tetragonal Am (I4/mmm) / WC / N(E) within ~0.4 eV of EF 1.797 states/eV per atom / highest spin magnetic moment among all atomic sites 5.912 Bohr magnetons
rhombohedral Al5In2Sb6As (R3m), -4.5% (0001) biaxial strain / DFT (PBEsol) / computed Eg 0.0 eV
tetragonal Ir2SrSi2 (I4/mmm), uniaxially strained by -3% along [100] / PET-OMAD-S (machine-learned potential) / strain-induced change in total energy 10.95 meV/atom / axial stress under uniaxial loading (tensile positive) -6.349 GPa
orthorhombic V5Si (Cmmm), -1% (001) biaxial strain / DFT (PBEsol) / N(E) within ~0.2 eV of EF 0.984 states/eV per atom / strain-induced change in total energy 2.250 meV/atom / avg. in-plane stress (+ = tension) -2.526 GPa
orthorhombic InLuS3 (Cmc21) / PET-OMAD-S+D3(BJ) (machine-learned potential) / softest optical mode frequency at q = 0 (negative if unstable) 32.14 cm^-1
C32H22Br2O2 (P-1), at 2 GPa / HSE06+D3(BJ) (remark: doubtful) / conduction-band effective mass 3.30 m0
tetragonal YBaSe2Cl (P4/mmm) / DFT (LDA) / elastic constant C13 15.10 GPa / elastic constant C33 134.9 GPa / elastic constant C44 12.92 GPa / polycrystalline Poisson's ratio ν (Hill average) 0.295 / longitudinal wave velocity of the polycrystalline aggregate 4.323 km s⁻¹ / vt (polycrystal) 2.330 km s⁻¹
rhombohedral MoZnCl6 (R-3) / DFT (r2SCAN) / mass per unit volume 3.503 g/cm^3 / average distance from each atom to its closest neighbor 2.399 Å / lattice parameter a 6.096 Å / c-axis length 16.53 Å / average of the 2 shortest interatomic distances from the Cl site 2.429 Å
monoclinic C8H6Se2 (P21/c) / r²SCAN+D3(BJ) / min. C–1NN distance 1.078 Å / longest C bond length in the first coordination shell 1.432 Å
hexagonal ZnCaPH (P63mc) / hybrid DFT (HSE06) / computed smallest valence-to-conduction band gap at the same k-point 2.934 eV
tetragonal Sr2OTe (P4/nmm), 8 GPa / DFT (r2SCAN) / computed smallest valence-to-conduction band gap at the same k-point 2.033 eV
ScHf2Cr9 (R-3m) / MACE-MPA-0 (machine-learned potential) / softest optical mode frequency at q = 0 (negative if unstable) 100.8 cm^-1
monoclinic BiGaS (C2/m) / HSE06+D3 / V/N 28 Å3/atom
rhombohedral Ga3N2Sb (R3) / DFT (r2SCAN) / mass per unit volume 5.622 g/cm^3 / average distance from each atom to its closest neighbor 2.044 Å / lattice parameter a 6.163 Å / c-axis length 19.34 Å / average of the 4 shortest interatomic distances from the Sb site 2.595 Å
tetragonal Zn2MnMgN (P4/mmm), fixed MgMnNi2N cell / DFT (LDA) / N(E) within ~0.2 eV of EF 0.593 states/eV per atom / spin polarization ratio near the Fermi energy -10.35 % / highest spin magnetic moment among all atomic sites 1.060 Bohr magnetons
monoclinic Pt3PdSi4 (Cc) / hybrid DFT (HSE06) / computed Eg 0.0 eV
orthorhombic Co2Ti2SiGe (Pmc21), ordered Pmc21 structure with 67% unlike-atom pairs / r²SCAN+rVV10 / N(E) within ~0.4 eV of EF 0.708 states/eV per atom
tetragonal InCoRh2 (I4/mmm) / SevenNet-l3i5 (machine-learned potential) (remark: doubtful: it relaxed to a cell whose proportions differ from the given one's by over 8%) / Hill shear modulus 25.92 GPa / Hill-averaged Young's modulus 73.61 GPa / elastic constant C11 227.3 GPa / elastic constant C12 80.79 GPa / elastic constant C13 157.2 GPa / elastic constant C33 164.1 GPa
1T-TaSe2 (P-3m1) / r²SCAN-L / N(E) within ~0.2 eV of EF 0.548 states/eV per atom / average electron speed at the Fermi level 4.899 10⁵ m/s
Sn3SSe2Te3 (P3m1) / rev-vdW-DF2 / formation energy -0.2 eV atom⁻¹
tetragonal CTe2 (P42/mnm) / optB88-vdW (remark: without LO-TO splitting) / ω_max(Γ) 1048 cm^-1
Mg2Cd2SeTe3 (Amm2) / DFT (PBEsol) / V/N 32 Å3/atom
RhCu6 (Fmmm) / DFT (r2SCAN) / formation energy 0.1 eV atom⁻¹
cubic perovskite FeSrO3, +1% (111) biaxial strain / DFT (PBEsol) / magnetic moment per atom 0.7 μ_B/atom [expt.: unstrained FeSrO3 (Pm-3m): saturation moment per atom = 0.7 μB (in a saturating field, 4 K, pulsed-field magnetization along [111])]
orthorhombic Al3Cu2NiZrSc2 (Amm2) / r²SCAN+rVV10 / formation energy -0.6 eV atom⁻¹
beta-MgMoO4 (C2/m), -2.25% biaxial strain in the (001) plane / DFT (PBEsol) / strain-induced change in total energy 7.855 meV/atom / avg. in-plane stress (+ = tension) -3.819 GPa
monoclinic Ge4SSe2Te (P2/m), 3 GPa / DFT (r2SCAN) / lattice parameter a 6.810 Å / lattice parameter b 3.949 Å / c-axis length 6.835 Å / mass per unit volume 5.832 g/cm^3 / average distance from each atom to its closest neighbor 2.756 Å / min. S–1NN distance 2.741 Å
TiTa2NiSi4 (Pmm2), at 6 GPa / DFT (LDA) / N(E) within ~0.2 eV of EF 0.679 states/eV per atom
Ge2N2O (Cmc21), +2% uniaxial strain along [010] / DFT (PBEsol) / lattice parameter a 9.299 Å / lattice parameter b 5.899 Å / c-axis length 5.119 Å / mass per unit volume 4.477 g/cm^3 / average distance from each atom to its closest neighbor 1.790 Å / min. Ge–1NN distance 1.766 Å [expt.: Ge2N2O (Cmc21): a = 9.312, b = 5.755, c = 5.105 Å (time-of-flight neutron diffraction, on the paper's own axes)]
orthorhombic MgPb3S4 (Pmm2) / MS0 / harmonic mean of the directional hole effective masses 0.173 m0
cubic CoMn (Pm-3m), uniaxially strained by +1.5% along [001] / DFT (LDA) / magnetic moment per atom 1.9 μ_B/atom
RhCu5 (Amm2) / TM (remark: doubtful: it includes the strain energy of another functional's geometry) / E − E(C2/m) 22.66 meV/atom